Al2InN3 (P3m1), -3% uniaxial strain parallel to [1-100] | PBEsol | lattice constant a: 3.180 Å | lattice constant c: 15.97 Å | density: 4.905 g/cm³ | mean distance to the nearest neighbour: 1.933 Å | shortest distance from Al to its first shell of neighbours: 1.871 Å | longest distance from Al to its first shell of neighbours: 1.949 Å
NTiW (P3m1) | PBEsol | lattice constant a: 2.981 Å | lattice constant c: 4.656 Å | density: 11.39 g/cm³ | mean distance to the nearest neighbour: 2.075 Å
Cd6S3Se2Te (Cm), -1% uniaxial strain parallel to [100] | LDA | lattice constant a: 15.45 Å | lattice constant b: 4.230 Å | lattice constant c: 10.09 Å | density: 5.524 g/cm³ | mean distance to the nearest neighbour: 2.539 Å | shortest distance from Cd to its first shell of neighbours: 2.487 Å
AuInO3 (C2/c), (010)-plane biaxial strain: -1% | PBE | lattice constant a: 4.063 Å | lattice constant b: 10.97 Å | lattice constant c: 6.613 Å | density: 8.503 g/cm³ | shortest distance from In to its first shell of neighbours: 2.167 Å | longest distance from In to its first shell of neighbours: 2.376 Å
Hf3S3Se5Zr (P3m1), (0001)-plane biaxial strain: +2.4% | PBE+D3(BJ) | lattice constant a: 3.766 Å | lattice constant c: 23.55 Å | density: 6.417 g/cm³ | mean distance to the nearest neighbour: 2.624 Å | shortest distance from Se to its first shell of neighbours: 2.691 Å | longest distance from Se to its first shell of neighbours: 2.692 Å
InMo3Se3 (P63/m), (0001)-plane biaxial strain: -1% | PBEsol | lattice constant a: 8.657 Å | lattice constant c: 4.489 Å | density: 7.290 g/cm³ | mean distance to the nearest neighbour: 2.683 Å | shortest distance from Mo to its first shell of neighbours: 2.584 Å | longest distance from Mo to its first shell of neighbours: 2.715 Å; vs observed: unstrained InMo3Se3 (hexagonal quasi-1D chain structure, P63/m): a = 8.854, c = 4.493 Å (X-ray diffraction)
BrCsF (I4/mmm) | PBEsol | lattice constant a: 4.279 Å | lattice constant c: 19.60 Å | density: 4.291 g/cm³ | mean distance to the nearest neighbour: 2.570 Å | shortest distance from F to its first shell of neighbours: 2.418 Å | longest distance from F to its first shell of neighbours: 2.418 Å
AlGaInP3 (Imm2) | PBEsol | lattice constant a: 3.947 Å | lattice constant b: 3.954 Å | lattice constant c: 16.82 Å | density: 3.852 g/cm³ | mean distance to the nearest neighbour: 2.397 Å
AsLaRh (I41md), +1.5% uniaxial strain parallel to [110] | r2SCAN | lattice constant a: 4.225 Å | lattice constant c: 14.88 Å | density: 7.920 g/cm³ | mean distance to the nearest neighbour: 2.701 Å | shortest distance from La to its first shell of neighbours: 3.189 Å | longest distance from La to its first shell of neighbours: 3.299 Å; vs observed: unstrained AsLaRh (I41md): a = 4.187, c = 14.95 Å (diffraction)
O4Sc2Zn (R3m) | PBE | lattice constant a: 3.400 Å | lattice constant c: 26.46 Å | density: 4.125 g/cm³ | mean distance to the nearest neighbour: 2.036 Å
Ti3C2 (R3m), +2% biaxial strain in the (0001) plane | PBE | lattice constant a: 3.154 Å | lattice constant c: 21.83 Å | density: 4.439 g/cm³ | mean distance to the nearest neighbour: 2.116 Å | shortest distance from Ti to its first shell of neighbours: 2.076 Å | longest distance from Ti to its first shell of neighbours: 2.241 Å
Al2As4Ga3InP2 (P1), +1% uniaxial strain parallel to [100] | PBEsol | lattice constant a: 6.996 Å | lattice constant b: 6.934 Å | lattice constant c: 6.919 Å | density: 4.492 g/cm³ | mean distance to the nearest neighbour: 2.412 Å | shortest distance from As to its first shell of neighbours: 2.434 Å
titanium orthosilicate (TiSiO4) (F-43m), at 1.5 gigapascals | PBEsol | lattice constant a: 7.875 Å | density: 1.903 g/cm³ | mean distance to the nearest neighbour: 1.649 Å | mean distance from the Ti site to its 4 nearest neighbours: 1.790 Å
CdHgTe2 (P-6m2) | PBE | lattice constant a: 4.899 Å | lattice constant c: 6.916 Å | density: 6.565 g/cm³ | mean distance to the nearest neighbour: 2.828 Å | shortest distance from Te to its first shell of neighbours: 2.828 Å | longest distance from Te to its first shell of neighbours: 2.828 Å
Ba2TiTaO6 (P4/mmm), +0.5% biaxial strain in the (001) plane | PBEsol | lattice constant a: 4.053 Å | lattice constant c: 8.048 Å | density: 7.529 g/cm³ | mean distance to the nearest neighbour: 2.169 Å | shortest distance from Ta to its first shell of neighbours: 1.998 Å | longest distance from Ta to its first shell of neighbours: 2.027 Å
CoHfNiSi6 (P3m1), at 2.5 gigapascals | PBE | lattice constant a: 3.694 Å | lattice constant c: 11.03 Å | density: 5.917 g/cm³ | mean distance to the nearest neighbour: 2.329 Å | mean distance from the Hf site to its 8 nearest neighbours: 2.764 Å
AlAs2Ga2P (Cm) | r2SCAN | lattice constant a: 13.13 Å | lattice constant b: 3.959 Å | lattice constant c: 5.600 Å | density: 4.380 g/cm³ | mean distance to the nearest neighbour: 2.396 Å | β of the conventional cell: 115.2 °
GeSn (P-3m1) | r2SCAN | lattice constant a: 4.325 Å | lattice constant c: 14.20 Å | density: 5.525 g/cm³ | mean distance to the nearest neighbour: 2.603 Å
NbS2Se2V (P3m1), at 1.5 gigapascals | PBE+D3(BJ) | lattice constant a: 3.282 Å | lattice constant c: 11.83 Å | density: 5.506 g/cm³ | mean distance to the nearest neighbour: 2.443 Å
Al8Fe4Th (I4/mmm) | PBEsol | lattice constant a: 8.712 Å | lattice constant c: 4.987 Å | density: 5.890 g/cm³ | mean distance to the nearest neighbour: 2.587 Å | shortest distance from Fe to its first shell of neighbours: 2.494 Å | longest distance from Fe to its first shell of neighbours: 2.642 Å
Br2CuLi, 2D sheet | PBE | lattice constant a: 4.196 Å | mean distance to the nearest neighbour: 2.521 Å | height between the outermost atoms: 2.796 Å | shortest distance from Cu to its first shell of neighbours: 2.521 Å | longest distance from Cu to its first shell of neighbours: 2.521 Å
TiSi (Cmmm), started as Cmmm | PBEsol | lattice constant a: 3.615 Å | lattice constant b: 4.126 Å | lattice constant c: 3.785 Å | density: 4.468 g/cm³ | mean distance to the nearest neighbour: 2.617 Å | shortest distance from Ti to another atom: 2.617 Å; vs observed: TiSi (orthorhombic, Pnma): density 4.24 g/cm³
TiTaSi4 (F222) | r2SCAN | lattice constant a: 4.787 Å | lattice constant b: 8.300 Å | lattice constant c: 8.588 Å | density: 6.641 g/cm³ | mean distance to the nearest neighbour: 2.535 Å | shortest distance from Ta to its first shell of neighbours: 2.586 Å
AsGaInSb (Pmm2), (100)-plane biaxial strain: +0.8% | PBEsol | lattice constant a: 4.264 Å | lattice constant b: 4.361 Å | lattice constant c: 6.174 Å | density: 5.513 g/cm³ | mean distance to the nearest neighbour: 2.591 Å | shortest distance from Sb to its first shell of neighbours: 2.651 Å
Hf3O8Zr (P-4m2) | PBEsol | lattice constant a: 3.570 Å | lattice constant c: 10.30 Å | density: 9.543 g/cm³ | mean distance to the nearest neighbour: 2.069 Å | shortest distance from Hf to its first shell of neighbours: 2.066 Å | longest distance from Hf to its first shell of neighbours: 2.068 Å
GaInSTe (Fmmm) | r2SCAN | lattice constant a: 6.952 Å | lattice constant b: 11.04 Å | lattice constant c: 11.60 Å | density: 5.137 g/cm³ | mean distance to the nearest neighbour: 2.792 Å | shortest distance from Ga to its first shell of neighbours: 3.350 Å
BaO2Pb (Pma2), +3% uniaxial strain parallel to [100] | rev-vdW-DF2 | lattice constant a: 5.399 Å | lattice constant b: 5.550 Å | lattice constant c: 5.408 Å | density: 7.718 g/cm³ | mean distance to the nearest neighbour: 2.363 Å | shortest distance from O to its first shell of neighbours: 2.244 Å
cementite (iron carbide) (Pnma) | PBE | lattice constant a: 5.054 Å | lattice constant b: 6.742 Å | lattice constant c: 4.502 Å | density: 7.775 g/cm³ | mean distance to the nearest neighbour: 1.986 Å | shortest distance from C to its first shell of neighbours: 1.970 Å; vs observed: a = 5.084, b = 6.748, c = 4.515 Å (200 K, diffraction, on the paper's own axes), density 7.729 g/cm³ (cohenite)
CaMg4Yb (P-6m2) | PBEsol | lattice constant a: 6.220 Å | lattice constant c: 9.827 Å | density: 3.130 g/cm³ | mean distance to the nearest neighbour: 3.218 Å
AlInMgO4 (R3m), -1% uniaxial strain parallel to [1-100] | PBE | lattice constant a: 3.294 Å | lattice constant c: 25.47 Å | density: 4.755 g/cm³ | mean distance to the nearest neighbour: 1.958 Å | shortest distance from O to its first shell of neighbours: 1.875 Å | longest distance from O to its first shell of neighbours: 2.204 Å
BiO7Ti8 (Cmmm), (001)-plane biaxial strain: +2.4% | PBE | lattice constant a: 8.041 Å | lattice constant b: 17.33 Å | lattice constant c: 2.982 Å | density: 5.627 g/cm³ | mean distance to the nearest neighbour: 2.091 Å | shortest distance from Ti to its first shell of neighbours: 2.005 Å
orthorhombic NiGe (Pnma), -2% biaxial strain in the (010) plane | PBE | lattice constant a: 5.285 Å | lattice constant b: 3.575 Å | lattice constant c: 5.725 Å | density: 8.064 g/cm³ | mean distance to the nearest neighbour: 2.344 Å | shortest distance from Ni to its first shell of neighbours: 2.344 Å; vs observed: NiGe (Pnma): a = 5.4, b = 3.45, c = 5.85 Å (powder, X-ray diffraction, on the paper's own axes)